Calculated properties

Q: What does PBEsol+U give for BaPbZr2O6 (P4mm) (remark: doubtful)?
A: The hole effective mass (harmonic mean over directions) is 1.701 mₑ.

Task: estimate the DFT (PBE) result for chalcopyrite GaCuSe$_2$ (I-42d, #122).
Answer: mean atomic volume 22.6 Å^3/atom
Experiment gives it a volume of 21.76 Å³/atom (293 K, diffraction).

Task: estimate the PBE+D3(BJ) result for VScI$_6$ (P-31m, #162).
Answer: net spin moment 0.25 Bohr magnetons per atom

Task: estimate the GFN1-xTB (tight binding) result for MoW$_3$S$_4$Se$_4$ (Cm, #8) (applied [001]–[010] shear of +1.5%).
Answer: ΔE vs. the undeformed cell 0.946 meV atom⁻¹ and σ$_{shear}$ 1.125 GPa

Task: estimate the rev-vdW-DF2 result for ZnO (P4/mmm, #123) (under biaxial strain of -1% in the (001) plane) (remark: doubtful).
Answer: mean atomic volume 14.1 Å^3/atom
When unstrained ZnO (P63mc) is measured, the volume is 11.90 Å³/atom (293 K, diffraction).

Task: estimate the PET-OMAD-S+D3(BJ) (machine-learned potential) result for ZnGeN$_2$ (R3m, #160).
Answer: mean atomic volume 11.3 Å^3/atom
Experiment gives ZnGeN2 (Pna21) a volume of 11.40 Å³/atom (diffraction).

Task: estimate the DFT (PBEsol) result for GaPO4 (C2221) (+1.6% uniaxial strain along [010]).
Answer: mean atomic volume 14.4 Å^3/atom
When unstrained GaPO4 (C2221) is measured, the volume is 13.89 Å³/atom (diffraction).

Q: What does WC give for rutile TiO$_2$ (P4$_2$/mnm, #136)?
A: The theoretical direct band gap is 1.850 eV.
In experiments on it, the smallest direct gap is 3.2 eV (rutile).

Task: estimate the hybrid DFT (HSE06) result for NaCl-type LiI (under 2 GPa pressure).
Answer: theoretical band gap 5.25 eV
Measurements on LiI (NaCl structure, Fm-3m) at ambient pressure find a band gap of 6.1 eV.

Q: What does DFT (PBE) give for Tl$_3$In$_3$LuMg (P-4m2, #115) (remark: doubtful: it includes the strain energy of another functional's geometry)?
A: The E$_f$ is -0.05 eV atom⁻¹.

Task: estimate the SevenNet-l3i5+D3(BJ) (machine-learned potential) result for Ge$_3$As$_4$ (I-43d, #220) (under biaxial strain of +0.8% in the (001) plane).
Answer: mean atomic volume 21.8 Å^3/atom

Task: estimate the SCAN result for La4Zr3O12 (R-3) (-0.5% biaxial strain in the (0001) plane).
Answer: CBM effective mass 1.35 mₑ

Q: What does HSE06@PBE give for GeSi$_2$N$_4$ (Pm, #6) (+1.5% [100] uniaxial strain)?
A: The theoretical direct band gap is 5.308 eV.

Task: estimate the EAM (force field) result for Fe2PtPd (I4/mmm).
Answer: arithmetic mean of the Voigt and Reuss shear moduli 55.79 GPa, Hill-averaged Young's modulus 152.8 GPa, C$_{11}$ 256.5 GPa, C$_{12}$ 172.2 GPa, C$_{13}$ 179.1 GPa and C$_{33}$ 201.4 GPa

Q: What does r2SCAN+D3(BJ) give for SnF$_4$ (I4/mmm, #139) (under biaxial strain of +0.8% in the (001) plane) (remark: doubtful)?
A: The unit-cell parameter c is 7.697 Å and the shortest bond length from F to its first coordination sphere is 1.897 Å.
In the lab, unstrained SnF4 (I4/mmm) shows a = 4.05, c = 7.93 Å (diffraction).

Task: estimate the DFT (PBEsol) result for arsenopyrite FeAsS (under biaxial strain of -1% in the (100) plane).
Answer: ΔE vs. the undeformed cell 4.127 meV atom⁻¹ and mean in-plane stress σ$_∥$ (positive = tensile) -4.582 GPa

Q: What does DFT (PBEsol) give for NbTaYLaO$_8$ (P2, #3) (under biaxial strain of -0.75% in the (001) plane)?
A: The hole effective mass (harmonic mean over directions) is 1.892 mₑ, the ΔE vs. the undeformed cell is 1.304 meV atom⁻¹ and the mean in-plane stress σ$_∥$ (positive = tensile) is -1.905 GPa.

Q: What does r2SCAN+SOC give for Nb$_2$Si$_4$C$_5$ (R-3m, #166)?
A: The electronic DOS in a window of about ±0.4 eV centered on the Fermi energy is 0.197 states/eV per atom.

Q: What does rev-vdW-DF2 give for BN (P-6m2, #187) (under biaxial strain of +3% in the (0001) plane)?
A: The mean atomic volume is 9.4 Å^3/atom.
Measurements on unstrained BN (F-43m) find a volume of 5.91 Å³/atom (diffraction).

Q: What does hybrid DFT (HSE06) give for ordered Hg$_{0.75}$Zn$_{0.25}$Te (P-4m2, #115) (under biaxial strain of +1.2% in the (001) plane)?
A: The theoretical direct band gap is 0.259 eV.

Q: What does DFT (PBEsol) give for Ba2TiSnO6 (Pmm2)?
A: The E$_f$ is -2.74 eV atom⁻¹.

Q: What does DFT (LDA) give for IrCo$_2$ (I4/mmm, #139) (remark: not the ground state)?
A: The electronic DOS in a window of about ±0.2 eV centered on the Fermi energy is 1.433 states/eV per atom, the avg. Fermi velocity v$_F$ is 3.034 10⁵ m/s, the spin polarisation near the Fermi level is -10.74 % and the largest on-site spin moment is 1.567 Bohr magnetons.

Task: estimate the DFT (PBEsol) result for Al$_3$B$_5$N$_8$ (Cm, #8) (+2% [100] uniaxial strain).
Answer: mean atomic volume 7.6 Å^3/atom

Q: What does PBE+D3(BJ) give for ScLiS$_2$ (P3m1, #156) (under biaxial strain of +0.5% in the (0001) plane)?
A: The ΔE vs. the undeformed cell is 0.204 meV atom⁻¹ and the mean in-plane stress σ$_∥$ (positive = tensile) is 0.407 GPa.

Task: estimate the MACE-MPA-0 (machine-learned potential) result for Cu2SnS3 (Cc) (+1.6% biaxial strain in the (100) plane, other dimensions held).
Answer: ΔE vs. the undeformed cell 4.604 meV atom⁻¹ and mean in-plane stress σ$_∥$ (positive = tensile) 2.175 GPa

Task: estimate the DFT (PBE) result for ordered Ge$_{0.5}$Si$_{0.5}$O$_2$ (C222$_1$, #20).
Answer: E$_f$ -2.20 eV atom⁻¹

Task: estimate the DFT (PBEsol) result for a nanosheet of InTe (lattice fixed to that of InSe).
Answer: IP 5.04 eV

Q: What does DFT (PBEsol) give for ordered Hf$_{0.5}$Ti$_{0.5}$S$_2$ (I4$_1$/amd, #141)?
A: The theoretical direct band gap is 1.241 eV.

Q: What does PBE+D3(BJ) give for hcp Zn (P6$_3$/mmc, #194)?
A: The electronic DOS in a window of about ±0.2 eV centered on the Fermi energy is 0.193 states/eV per atom and the avg. Fermi velocity v$_F$ is 14.68 10⁵ m/s.

Q: What does DFT (PBEsol) give for Ge$_3$N$_4$ (I-43d, #220)?
A: The E$_f$ is -0.14 eV atom⁻¹.
Experiment gives Ge3N4 (phase not stated) a formation enthalpy of -63 kJ/mol.

Task: estimate the r2SCAN+D3(BJ) result for Nb2WMoS8 (P3m1) (+3% biaxial strain in the (0001) plane).
Answer: ΔE vs. the undeformed cell 26.69 meV atom⁻¹ and mean in-plane stress σ$_∥$ (positive = tensile) 7.513 GPa

Task: estimate the HSE06@PBE result for Sn$_2$GeSi$_3$N$_8$ (Pm, #6).
Answer: theoretical direct band gap 3.316 eV